DFT results

half-Heusler TiNiSi, Co-on-Ni substitution, 25% Co
functional: DFT-PBEsol
length of lattice vector a: 5.518 angstrom
mean dopant–neighbour distance over the 8 closest atoms: 2.369 angstrom
relative change in volume per atom: 0.137 %

CoAs (cobalt monoarsenide) (Pnma), (001) surface plane, 5.9 Å film
functional: DFT-PBE
average nearest-neighbour interatomic distance: 2.325 angstrom
distance between the top and bottom atomic planes of the slab: 4.733 angstrom
minimum interatomic distance: 2.289 angstrom

Ge1 Sn1 Te2 (Cm), Al-on-Sn substitution, 1 in 9
functional: LAK
calculated HOMO-LUMO gap: 0.000 eV

cotunnite-type CaH2 (Pnma), (100) surface, 8.9 Å film
functional: r2SCAN+D4
calculated direct gap E_g,dir: 3.931 eV

Cd2 S4 Se1 Zn3 (R3m), (11-20) surface plane, 4.0 Å film
functional: DFT (LDA)
ionisation energy: 6.4 eV

Al1 In5 S2 Se3 Te1, isolated sheet
functional: SevenNet-0 (machine-learned potential)
remark: doubtful: the cell and its end members may not have kept one structure
enthalpy of mixing from the two-dimensional end members In6TeSe3S2 and Al6TeSe3S2 of the same structure type: -1.468 meV/atom

Mo1 S1 Se1 (P-6m2), neutral S antisite on the Mo site (next to 6 Se), 24-atom cell
functional: DFT (LDA)
remark: doubtful
net spin magnetisation per cell: 0.449 Bohr magnetons
highest spin moment of any atom: 0.123 Bohr magnetons

Cu2ZnSnS4 (copper zinc tin sulfide) (I-4)
functional: PET-OMAD-S+D3(BJ) (machine-learned potential)
cell volume per atom: 19 Å3/atom
measured: volume = 20.02 Å³/atom (293 K, diffraction)

C1 Ge1 Si1 Sn1 (P3m1), (11-20) surface plane, 5.6 Å film
functional: PET-OMAD-S (machine-learned potential)
γ_surf: 1.1 J m⁻²

VSnS4 (P2/m), sheet, 1 layer
functional: PBE+D3(BJ)
electron work function: 6.0 eV

C1 Mo1 N1 Nb1 (P3m1)
functional: DFT-PBE
DOS near E_F (about ±0.4 eV): 0.330 states/eV per atom

CsI (Fm-3m), (001) surface, 3.8 Å film
functional: DFT-HSE06
ionisation energy: 6.0 eV
measured: CsI (Pm-3m): ionisation energy = 6.4 eV (photoemission threshold)